[SOGGA11] PtRh2Mg6 (space group #164): volume = 18 Å³ per atom
[OFR2] Cu2Pt5Zr (space group #139): volume = 15 Å³ per atom
[PET-OMat-S (machine-learned potential)] Mg4Sb2N (space group I4/mmm), on the lattice of Mg4Bi2N: shear modulus (Hill average) = 24.39 GPa, Young's modulus (Hill average) = 62.76 GPa, elastic constant C11 = 68.55 GPa, elastic constant C12 = 41.23 GPa, elastic constant C13 = 36.35 GPa, elastic constant C33 = 76.20 GPa
[HSE06@PBE] InSbSnTe4, 2D sheet: theoretical band gap = 0.5 eV
[DFT-HSE06] Pd4Y3As4 (space group #71), in the unit cell of Y3Co4As4: theoretical band gap = 0.0 eV
[DFT-r2SCAN] Ni2LaB2C (space group #139): volume = 12 Å³ per atom
[LDA+SOC] L21 AlCo2Ti: net magnetic moment = 0.2 μB per atom [observed: saturation moment per atom = 0.185 μB (L2_1 Heusler)]
[PET-OMat-S (machine-learned potential)] B2 AgSc (space group Pm-3m) (remark: without LO-TO splitting): highest zone-center phonon frequency = 159 cm⁻¹
[DFT-r2SCAN] GaNi2V (space group #123): volume = 12 Å³ per atom [observed: GaNi2V (Fm-3m): volume = 12.23 Å³/atom (diffraction)]
[PET-OMAD-S (machine-learned potential)] Hg4KRbCs6P4 (space group #8) (remark: doubtful: it relaxed to a cell whose proportions differ from the given one's by over 8%; without LO-TO splitting): highest zone-center phonon frequency = 348 cm⁻¹
[DFT-r2SCAN] Cr6AgSe8 (space group R-3): bulk modulus = 60 GPa
[DFT-r2SCAN] Fe2CrCSn (space group P4/mmm): bulk modulus = 136 GPa